Simulation summary

GaAl₃N₄ (space group P-43m)
functional: DFT (PBE)
Poisson's ratio (Hill average): 0.245
Vickers hardness (empirical estimate): 17.44 GPa
longitudinal speed of sound in a polycrystal: 9.332 km/s
transverse speed of sound in a polycrystal: 5.423 km/s
elastic Debye temperature: 807.4 K

TiGe (space group F-43m), on the lattice of PbGe
functional: r2SCAN meta-GGA
Poisson's ratio (Hill average): 0.252
longitudinal speed of sound in a polycrystal: 3.254 km/s
transverse speed of sound in a polycrystal: 1.873 km/s
elastic Debye temperature: 194.6 K

CaF2 (space group Fm-3m)
functional: DFT (PBE)
Poisson's ratio (Hill average): 0.289
longitudinal speed of sound in a polycrystal: 6.446 km/s
transverse speed of sound in a polycrystal: 3.510 km/s
elastic Debye temperature: 484.4 K
experiment: Poisson's ratio 0.28 (polycrystal, hot forged), longitudinal speed of sound 6.66 km/s (fluorite, polycrystal), transverse speed of sound 3.659 km/s (fluorite, 298 K, Hill average of single-crystal constants, pulse ultrasonic), Debye temperature 470 K (calorimetric, Debye fit near T = 0.3 theta)

fluorite-type SnO2 (space group Fm-3m)
functional: DFT (PBEsol)
remark: doubtful
Poisson's ratio (Hill average): 0.363
experiment: SnO2 (P42/mnm): Poisson's ratio 0.291 (polycrystal, 293 K)

LaIn₃ (space group Pm-3m)
functional: DFT (PBE)
Poisson's ratio (Hill average): 0.268
longitudinal speed of sound in a polycrystal: 3.443 km/s
transverse speed of sound in a polycrystal: 1.938 km/s
elastic Debye temperature: 211.9 K
experiment: Debye temperature 170 K (AuCu3 type, calorimetric, specific heat)

zincblende GaAs
functional: vdW-DF-cx
Poisson's ratio (Hill average): 0.244
Vickers hardness (empirical estimate): 6.304 GPa
longitudinal speed of sound in a polycrystal: 4.847 km/s
transverse speed of sound in a polycrystal: 2.822 km/s
elastic Debye temperature: 328.2 K
experiment: Poisson's ratio 0.29 (sphalerite), microindentation hardness 721 kgf/mm², longitudinal speed of sound 5.24 km/s, transverse speed of sound 3.35 km/s (single crystal, 300 K, piezoelectrically active shear mode), Debye temperature 344 K (0 K)

spinel-type Li₂MoO₄
functional: DFT (PBE)
Poisson's ratio (Hill average): 0.266
longitudinal speed of sound in a polycrystal: 5.523 km/s
transverse speed of sound in a polycrystal: 3.121 km/s
elastic Debye temperature: 463.0 K

K₂TaVO₆ (space group Fm-3m)
functional: r2SCAN meta-GGA
Poisson's ratio (Hill average): 0.242
longitudinal speed of sound in a polycrystal: 8.012 km/s
transverse speed of sound in a polycrystal: 4.676 km/s
elastic Debye temperature: 679.1 K

cubic ZnZrF₆
functional: PBE+U
Poisson's ratio (Hill average): 0.345
longitudinal speed of sound in a polycrystal: 6.232 km/s
transverse speed of sound in a polycrystal: 3.028 km/s
elastic Debye temperature: 396.6 K

cubic GaP
functional: DFT (PBE)
Poisson's ratio (Hill average): 0.225
Vickers hardness (empirical estimate): 7.746 GPa
longitudinal speed of sound in a polycrystal: 6.009 km/s
transverse speed of sound in a polycrystal: 3.578 km/s
elastic Debye temperature: 428.4 K
experiment: Poisson's ratio 0.31 (single crystal), nanoindentation hardness 12.5 GPa, longitudinal speed of sound 6.32 km/s (298 K), transverse speed of sound 3.75 km/s, Debye temperature 446 K (sphalerite)

zinc-blende BP (space group F-43m)
functional: rev-vdW-DF2
Poisson's ratio (Hill average): 0.128
Vickers hardness (empirical estimate): 24.54 GPa
longitudinal speed of sound in a polycrystal: 11.33 km/s
transverse speed of sound in a polycrystal: 7.399 km/s
elastic Debye temperature: 1064 K
experiment: Poisson's ratio 0.19, microindentation hardness 37 GPa (sphalerite, low-temperature form), Debye temperature 985 K

Cs₃P (space group Fm-3m), at 2 GPa
functional: r²SCAN+SOC
Poisson's ratio (Hill average): 0.380

BaSe (space group Fm-3m), on the lattice of BaTe
functional: DFT-LDA
Poisson's ratio (Hill average): 0.168
longitudinal speed of sound in a polycrystal: 3.162 km/s
transverse speed of sound in a polycrystal: 1.997 km/s
elastic Debye temperature: 190.4 K

Heusler Ru₂TiSn (space group Fm-3m), on the lattice of Ru2FeSn
functional: DFT (PBEsol)
Poisson's ratio (Hill average): 0.291
longitudinal speed of sound in a polycrystal: 6.492 km/s
transverse speed of sound in a polycrystal: 3.526 km/s
elastic Debye temperature: 479.9 K

LiAg₃Cl₄ (space group P-43m)
functional: GFN1-xTB (tight binding)
Poisson's ratio (Hill average): 0.435
longitudinal speed of sound in a polycrystal: 3.340 km/s
transverse speed of sound in a polycrystal: 1.134 km/s
elastic Debye temperature: 132.0 K

SrI₂ (space group Fm-3m)
functional: r2SCAN meta-GGA
Poisson's ratio (Hill average): 0.365
longitudinal speed of sound in a polycrystal: 2.747 km/s
transverse speed of sound in a polycrystal: 1.265 km/s
elastic Debye temperature: 120.8 K

BaPbTi₂O₆ (space group Fm-3m)
functional: DFT (PBEsol)
Poisson's ratio (Hill average): 0.257
longitudinal speed of sound in a polycrystal: 6.734 km/s
transverse speed of sound in a polycrystal: 3.852 km/s
elastic Debye temperature: 552.2 K

TiSiO₄ (space group F-43m)
functional: DFT (PBE)
Poisson's ratio (Hill average): 0.393
longitudinal speed of sound in a polycrystal: 8.866 km/s
transverse speed of sound in a polycrystal: 3.728 km/s
elastic Debye temperature: 455.4 K

zinc-blende InP (space group F-43m)
functional: DFT (PBE)
Poisson's ratio (Hill average): 0.276
Vickers hardness (empirical estimate): 4.796 GPa
longitudinal speed of sound in a polycrystal: 4.728 km/s
transverse speed of sound in a polycrystal: 2.629 km/s
elastic Debye temperature: 293.0 K
experiment: Poisson's ratio 0.292 (isotropic average of measured elastic constants), microindentation hardness 4.3 GPa (300 K), longitudinal speed of sound 5.16 km/s, transverse speed of sound 3.1 km/s, Debye temperature 420 K (cubic, 300 K)

Ca₂H₃AsO₆ (space group P-62m)
functional: DFT (PBEsol)
remark: doubtful: the cell is unstable against strain in DFT
Poisson's ratio (Hill average): 0.402

ScN (space group F-43m), on the lattice of InN
functional: DFT (PBEsol)
Poisson's ratio (Hill average): 0.287
longitudinal speed of sound in a polycrystal: 7.186 km/s
transverse speed of sound in a polycrystal: 3.927 km/s
elastic Debye temperature: 519.6 K
experiment: unstrained ScN (Fm-3m): Debye temperature 721 K

La₃InSi (space group Pm-3m)
functional: DFT (PBE)
Poisson's ratio (Hill average): 0.263
longitudinal speed of sound in a polycrystal: 3.601 km/s
transverse speed of sound in a polycrystal: 2.042 km/s
elastic Debye temperature: 202.8 K

V₄CN₃ (space group Pm-3m), at 7.5 GPa
functional: RPBE
Poisson's ratio (Hill average): 0.264
longitudinal speed of sound in a polycrystal: 9.733 km/s
transverse speed of sound in a polycrystal: 5.512 km/s
elastic Debye temperature: 885.0 K

zincblende CdTe (space group F-43m)
functional: DFT (PBE)
Poisson's ratio (Hill average): 0.333
longitudinal speed of sound in a polycrystal: 3.118 km/s
transverse speed of sound in a polycrystal: 1.562 km/s
elastic Debye temperature: 157.4 K
experiment: Poisson's ratio 0.41 (zincblende), longitudinal speed of sound 3.4 km/s (zincblende, 300 K), transverse speed of sound 1.7 km/s (zincblende, 300 K), Debye temperature 162 K

LiAgTe (space group F-43m)
functional: PBE+D3(BJ)
Poisson's ratio (Hill average): 0.367
longitudinal speed of sound in a polycrystal: 3.284 km/s
transverse speed of sound in a polycrystal: 1.505 km/s
elastic Debye temperature: 177.6 K

SrSnO₃ (space group Pm-3m), on the lattice of BaSnO3
functional: DFT (PBE)
Poisson's ratio (Hill average): 0.215
longitudinal speed of sound in a polycrystal: 6.016 km/s
transverse speed of sound in a polycrystal: 3.626 km/s
elastic Debye temperature: 487.4 K

Ca3NP (space group Pm-3m)
functional: DFT (PBEsol)
Poisson's ratio (Hill average): 0.173
longitudinal speed of sound in a polycrystal: 7.304 km/s
transverse speed of sound in a polycrystal: 4.591 km/s
elastic Debye temperature: 551.1 K

diamond (C)
functional: PBE+D3(BJ)
Poisson's ratio (Hill average): 0.068
Vickers hardness (empirical estimate): 80.73 GPa
longitudinal speed of sound in a polycrystal: 18.06 km/s
transverse speed of sound in a polycrystal: 12.30 km/s
elastic Debye temperature: 2242 K
experiment: Poisson's ratio 0.07 (diamond, 298 K), microindentation hardness 100 GPa (diamond), longitudinal speed of sound 18000 m/s (diamond), transverse speed of sound 12.3 km/s (diamond, derived from measured elastic constants), Debye temperature 1860 K (diamond, approximate)

zincblende CdSe (space group F-43m)
functional: DFT (PBEsol)
Poisson's ratio (Hill average): 0.364
longitudinal speed of sound in a polycrystal: 3.607 km/s
transverse speed of sound in a polycrystal: 1.665 km/s
elastic Debye temperature: 183.9 K
experiment: CdSe (P63mc): Poisson's ratio 0.37, longitudinal speed of sound 3.63 km/s, transverse speed of sound 1.622 km/s (polycrystal, 295 K, ultrasonic pulse-echo), Debye temperature 181 K

face-centered cubic Ac
functional: optB86b-vdW
Poisson's ratio (Hill average): 0.258
longitudinal speed of sound in a polycrystal: 2.292 km/s
transverse speed of sound in a polycrystal: 1.308 km/s
elastic Debye temperature: 123.2 K

cubic AlN (space group F-43m)
functional: PBEsol+D3(BJ)
Poisson's ratio (Hill average): 0.259
Vickers hardness (empirical estimate): 18.05 GPa
longitudinal speed of sound in a polycrystal: 10.56 km/s
transverse speed of sound in a polycrystal: 6.021 km/s
elastic Debye temperature: 915.1 K
experiment: AlN (P63mc): Poisson's ratio 0.237 (ceramic), Knoop hardness 1230 kgf/mm², or 12.06 GPa (100 g load), longitudinal speed of sound 10.92 km/s (single crystal, average of measured single-crystal elastic constants); AlN (wurtzite, P63mc): transverse speed of sound 6333 m/s, or 6.333 km/s, Debye temperature 1150 K

LiGa₃ (space group Pm-3m)
functional: rev-vdW-DF2
Poisson's ratio (Hill average): 0.327
longitudinal speed of sound in a polycrystal: 3.631 km/s
transverse speed of sound in a polycrystal: 1.841 km/s
elastic Debye temperature: 240.8 K